Simulation summary

PBEsol+SOC gives Na$_{2}$Fe$_{2}$OTe$_{2}$ [I4/mmm] a magnetic moment of 1.13 μB per atom.
HSE06 predicts that La$_{2}$CuZnSi$_{2}$ [Amm2] has a density of states within about 0.4 eV of the Fermi level of 0.534 states/eV per atom.
PBEsol predicts that Ga3Al2N4P [R3m] (-1% biaxial strain in the (10-10) plane) has a lowest optical phonon at the zone centre (negative if imaginary) of 61.69 cm⁻¹.
r²SCAN gives LiCaBO$_{3}$ [P-1] a volume of 11.1 Å³ per atom. In experiments on LiCaBO3 (Pbca), the volume is 10.30 Å³/atom (diffraction).
r²SCAN+D3(BJ)-ATM gives BaGa2Te4 [P4/nbm] a volume of 35.0 Å³ per atom.
PBEsol gives TaV$_{3}$Pd$_{4}$ [I4mm] a computed band gap of 0.00 eV.
MEAM (force field) gives MoPt2-type VPt2 [Immm] (-1.5% biaxial strain in the (010) plane) an energy relative to the unstrained cell of 7.886 meV/atom and a mean in-plane stress, positive in tension of -5.633 GPa.
PET-OMat-S (machine-learned potential) gives Mn$_{3}$Pt$_{2}$ [P4/mmm] (+1% axial strain in the [100] direction) (remark: not the ground state; without LO-TO splitting) a highest zone-center phonon of 254 cm⁻¹.
LDA gives Li4HF3 [Pm-3m] (+1.5% shear strain between [110] and [001]) an energy relative to the unstrained cell of 0.357 meV/atom and a shear stress of 0.966 GPa.
PBEsol predicts that Sr$_{2}$MnO$_{3}$ [Immm] has a formation energy of -2.43 eV per atom.
HSE06 predicts that ordered Mg$_{0.25}$Cd$_{0.5}$Zn$_{0.25}$Te [Pmm2] has a computed band gap of 2.01 eV.
MACE-MPA-0 (machine-learned potential) gives Sb$_{3}$AsNb$_{4}$O$_{16}$ [P1] a volume of 14.5 Å³ per atom.
PET-MAD-S 1.6+D3(BJ) (machine-learned potential) gives K$_{2}$MgBrClI$_{2}$ [Immm] a formation energy of -1.98 eV per atom.
HSE06 predicts that Sb2AlP2As [P-3m1] (remark: doubtful: it includes the strain energy of another functional's geometry) has a formation energy of 0.04 eV per atom.
PBEsol+D3(BJ) predicts that BaMgTe2 [R3m] has a formation energy of -1.31 eV per atom.
optB86b-vdW predicts that ordered Sr$_{0.75}$Ca$_{0.25}$SbN [Cm] (remark: doubtful: it includes the strain energy of another functional's geometry) has an energy of mixing from CaSbN and SrSbN in the P21/m structure of 9.137 meV/atom.
LAK predicts that SrTaIr2Al [I-4m2] has a formation energy of -0.76 eV per atom.
TM gives Re2N [P63/mmc] a formation energy of -0.03 eV per atom. Measurements on Re2N (phase not stated) find a formation enthalpy of 4.1 kJ/mol (298 K).
r²SCAN gives CoGe2 [Cmce] (+3.6% shear strain between [001] and [100]) a density of states within about 0.4 eV of the Fermi level of 0.397 states/eV per atom, an energy relative to the unstrained cell of 4.109 meV/atom and a shear stress of 2.591 GPa.
PET-OMat-S (machine-learned potential) gives ZrPdAl [P63/mmc] a formation energy of -0.67 eV per atom.
PET-OMAD-S (machine-learned potential) gives Ga$_{2}$SbTe$_{4}$ [I4/m] (remark: without LO-TO splitting) a highest zone-center phonon of 221 cm⁻¹.
HSE06 predicts that FePd$_{5}$ [P-62m] (remark: without LO-TO splitting) has a highest zone-center phonon of 220 cm⁻¹.
DD-RSH-CAM gives Sr$_{2}$SnO$_{4}$ [Cmce] (under biaxial strain of -3% in the (100) plane) a computed band gap of 6.62 eV. Measurements on unstrained Sr2SnO4 (Cmce) find an optical gap of 4.6 eV (roughly, at an unstated temperature, by optical absorption).
evGW0@r²SCAN gives ordered Mg$_{0.5}$Cd$_{0.5}$Se$_{0.25}$Te$_{0.75}$ [Fmm2] a computed band gap of 2.66 eV.